DFT results

## silicon diphosphate (SiP₂O₇) [P6₃/m], (0001) in-plane biaxial strain of +2%, no out-of-plane cell relaxation
DFT-PBEsol results
lowest zone-centre optic mode frequency (negative when imaginary): 89.93 cm⁻¹
mean electronic dielectric constant ε∞: 2.592
n_avg (long-wavelength limit, mean over directions): 1.610
optical birefringence (extraordinary minus ordinary): -0.001

## Ni₃Tl₂SeS [R3m], in the unit cell of Pd₃Tl₂SeS
PBEsol+DMFT results
maximum long-time d-shell magnetic moment in the paramagnetic phase: 0.199 μ_B
maximum equal-time d-shell moment: 1.007 μ_B
m*/m_band: 1.664

## YRhC [P4₂/mmc], in the unit cell of YCoC
hybrid DFT (HSE06) results
elastic stiffness coefficient c33: 176.2 GPa
elastic stiffness coefficient c44: 48.50 GPa
Hill-averaged Poisson ratio: 0.325
polycrystalline longitudinal elastic wave velocity vl: 6.097 km s⁻¹
aggregate shear-wave velocity VS: 3.106 km s⁻¹
Debye temperature from elastic constants: 414.0 K

## CdSnO₂ [Pmm2], P = 8 GPa
r2SCAN+D3(BJ) results
electron effective mass: 0.28 m0

## rock-salt yttrium monoselenide
r2SCAN+SOC results
atomic volume: 23.9 A^3/atom
lab value: volume = 23.76 Å³/atom (diffraction)

## LiScPdGe [F-43m]
SCAN results
calculated band gap: 0.72 eV

## ZrMn6Ge6 [P6/mmm], spins parallel
WC results
remark: doubtful
electron spin polarization in an energy window around EF: 9.56 %

## Ba₃PbO₄ [Amm2]
WC results
E_form: -2.23 eV/atom

## V₄N [Pm-3m]
DFT (r2SCAN) results
E_form: -0.54 eV/atom

## TiCoAgAl [I-4m2]
EAM (force field) results
remark: without LO-TO splitting
highest Γ-point phonon frequency: 305 cm⁻¹

## Ca₂TaCo₄Si₃ [P-4m2]
DFT-PBEsol results
E_form: -0.50 eV/atom

## Ca₂MgAg₄Ga₃ [P-4m2]
hybrid DFT (HSE06) results
E_form: -0.26 eV/atom

## Co₇Sn [Fm-3m]
DFT (r2SCAN) results
remark: doubtful
DOS within ~0.2 eV of EF: 0.655 states/eV per atom

## Ga₂SeTe₂ [R-3m]
rVV10 results
lowest zone-centre optic mode frequency (negative when imaginary): -86.75 cm⁻¹

## GaO [Imm2]
DFT (LDA) results
calculated smallest valence-to-conduction band gap at the same k-point: 1.655 eV

## HgZn₅Se₄Te₂ [P31m]
DFT-PBEsol results
calculated band gap: 0.51 eV

## strontium nickelate (SrNiO₃) [P6₃mc], biaxial ε∥ = -2.25%, (11-20) plane
DFT (r2SCAN) results
elastic strain energy: 8.520 meV atom⁻¹
average in-plane stress (σxx + σyy)/2 (tensile > 0): -5.040 GPa

## Ga4AlBP6 [P3m1]
r2SCAN0 results
atomic volume: 18.6 A^3/atom

## TiW2 [P63/mmc]
r2SCAN+rVV10 results
calculated band gap: 0.00 eV

## In₂CuCrS₄ [Amm2]
PBEsol+SOC results
DOS within ~0.2 eV of EF: 0.257 states/eV per atom
largest atomic spin magnetic moment: 3.733 μ_B
maximum absolute local orbital moment: 0.015 μ_B

## PtFePdNi [P2/m]
PBEsol+SOC results
DOS within ~0.2 eV of EF: 0.987 states/eV per atom
largest atomic spin magnetic moment: 3.017 μ_B
maximum absolute local orbital moment: 0.087 μ_B

## C₆H₄Br₂O₂Te [Pc]
r2SCAN+D3(BJ) results
atomic volume: 14.5 A^3/atom

## Sr₆TaSe₈ [Fm-3m]
DFT (r2SCAN) results
ρ: 4.723 g/cm³
mean nearest-neighbor separation: 2.895 Å
lattice constant a: 12.35 Å
d_avg (Se site to first-shell neighbours): 2.950 Å

## Ni₁₂AlSb₃ [P4/mmm]
MS-PBEl results
DOS within ~0.4 eV of EF: 0.706 states/eV per atom